Computed values

C18H4F4N4S4 [P-1], at 4.5 GPa by PET-MAD-S 1.6+D3(BJ) (machine-learned potential) -> volume 10 Å³ per atom [experimental value: C18H4F4N4S4 (P-1) at ambient pressure: volume 12.15 Å³/atom (93 K, diffraction)]
monoclinic LiNb$_{13}$O$_{33}$ [C2/m, #12], +0.75% shear strain between [100] and [010] by DFT (PBEsol) (remark: doubtful: the cells may differ in a second way, such as a distortion that only some of them made, so their differences needn't come from the stated change) -> hole mass (harmonic mean over directions) 7.873 m_e, energy relative to the unstrained cell 0.023 meV/atom
cubic Pd$_3$Mg$_7$ [Im$\bar{3}$m, #229], on the lattice of Pd3In7 by mBEEF (remark: doubtful) -> density of states within about 0.4 eV of the Fermi level 0.370 states/eV per atom
beta-cristobalite silicon dioxide [I$\bar{4}$2d, #122], +1.2% biaxial strain in the (100) plane by DFT-LDA -> mean electron mass 0.67 electron masses [experimental value: SiO2 (amorphous): electron mass 0.5 m_e (film, tunnelling effective mass, thermally grown thin oxide, Fowler-Nordheim tunnelling)]
Y3LuS4Te2 [P-1], P-1 order with 43% unlike pairs by DFT (PBEsol) -> energy of formation -1.9 eV per atom
MgCu2O3 [Pmmn] by PET-OMAD-S (machine-learned potential) -> volume 10 Å³ per atom [experimental value: volume 9.94 Å³/atom (diffraction)]
tetragonal Zr$_3$RuZn$_2$ [I4/mmm, #139], I4/mmm order with 67% unlike pairs by DFT (r2SCAN) -> energy of formation -0.4 eV per atom
orthorhombic Li$_3$ClI$_2$ [Imm2, #44] by PET-MAD-S 1.6 (machine-learned potential) -> volume 28 Å³ per atom
cubic Mg$_2$Cu [Fm$\bar{3}$m, #225], on the lattice of Mg2Ni by DFT-LDA (remark: without LO-TO splitting) -> top optical phonon 276 cm⁻¹
tetragonal indium monoselenide [I4/mmm, #139], +0.5% biaxial strain in the (001) plane by OFR2 -> volume 25 Å³ per atom
rhombohedral Ca$_2$TaZrO$_6$ [R3, #146] by hybrid DFT (HSE06) (remark: doubtful: it includes the strain energy of another functional's geometry) -> energy of formation -3.1 eV per atom
rhombohedral Ca$_4$RuO$_6$ [R$\bar{3}$c, #167], -2.4% uniaxial strain along [0001] by DFT (r2SCAN) -> net moment 0.2 μB per atom
hexagonal NbCuCo [P6$_3$/mmc, #194] by SevenNet-l3i5 (machine-learned potential) (remark: doubtful: it relaxed to a cell whose proportions differ from the given one's by over 8%) -> elastic constant C11 192.5 GPa, elastic constant C12 220.3 GPa, elastic constant C13 124.4 GPa, elastic constant C33 254.9 GPa, elastic constant C44 30.90 GPa
InMnGaCl6 [P312] by hybrid DFT (HSE06) -> net moment 0.6 μB per atom
tetragonal ScPt$_6$Ag [P4/mmm, #123], +1.6% biaxial strain in the (001) plane by DFT-LDA -> calculated band gap 0.0 eV
rhombohedral Ni$_3$InSnS$_2$ [R$\bar{3}$m, #166], -0.75% biaxial strain in the (0001) plane by DFT (r2SCAN) -> strain normal to the (0001) plane 0.504 %
hexagonal Ni$_5$Cu [P$\bar{6}$m2, #187], -0.75% biaxial strain in the (0001) plane by DFT (PBEsol) -> strain normal to the (0001) plane 0.516 %
cubic Ag$_4$PbBi [F$\bar{4}$3m, #216] by DFT (PBEsol) -> bulk modulus 84 GPa
trigonal SbS [P$\bar{3}$m1, #164], on the lattice of BiS by optB88-vdW -> calculated band gap 0.0 eV
rhombohedral strontium orthovanadate [R$\bar{3}$m, #166], -1.5% uniaxial strain along [1-100] by DFT (r2SCAN) -> mean transverse strain 0.411 %
orthorhombic ordered Sc$_{0.625}$Ga$_{0.375}$N [Cmm2, #35] by hybrid DFT (HSE06) -> calculated band gap 2.2 eV
cubic BTO [Pm$\bar{3}$m, #221], at 8 GPa by PET-OMat-S (machine-learned potential) -> volume 13 Å³ per atom [experimental value: BaTiO3 (Pm-3m) at ambient pressure: volume 12.86 Å³/atom (diffraction)]
hexagonal Y$_3$Ni$_2$MnAl$_3$ [P$\bar{6}$2m, #189], spins parallel by DFT (PBEsol) -> lattice constant a 6.918 Å, lattice constant c 3.915 Å, density 5.321 g/cm³, mean distance to the nearest neighbour 2.692 Å
triclinic Y$_4$AuAsSe$_2$ [P$\bar{1}$, #2] by PET-OMAD-S (machine-learned potential) -> bulk modulus 80 GPa